| crystal | space group | case | theory | remark | result | measured |
|---|---|---|---|---|---|---|
| YPtSb (yttrium platinum antimonide) | F-43m, cubic | - | PBEsol | - | volume 23.2 Å³/atom | volume = 23.05 Å³/atom (diffraction) |
| potassium sodium lithium arsenide KNaLiAs | R3m, rhombohedral | - | PBEsol | - | lowest optical phonon at the zone centre (negative if imaginary) 88.44 cm⁻¹ | - |
| Al4CdP4Te | R3m, rhombohedral | - | r2SCAN+D4 | - | hole mass (harmonic mean over directions) 0.409 m_e | - |
| PbS2Se2Sn3 | Cmmm, orthorhombic | - | PET-OMat-S (machine-learned potential) | - | shear modulus (Hill average) 23.71 GPa; Young's modulus (Hill average) 60.92 GPa; highest zone-centre vibration of the computed cell 186.6 cm⁻¹; Poisson's ratio (Hill average) 0.284; longitudinal speed of sound in a polycrystal 3.609 km/s; transverse speed of sound in a polycrystal 1.980 km/s | - |
| L12 Pt3Ti | Pm-3m, cubic | - | HISS+SOC | - | volume 14.8 Å³/atom | volume = 14.80 Å³/atom (diffraction) |
| 1T-niobium(IV) telluride | P-3m1, trigonal | pressurized to 0.5 GPa | HSE06+D3(BJ) | - | density of states within about 0.2 eV of the Fermi level 0.489 states/eV per atom; mean Fermi velocity 5.939 10⁵ m/s | - |
| LuIn2Al intermetallic | P4/mmm, tetragonal | - | r2SCAN | - | energy of formation -0.38 eV/atom | - |
| In4PAs3 | I-42m | - | GFN1-xTB (tight binding) | without LO-TO splitting | top optical phonon 324 cm-1 | - |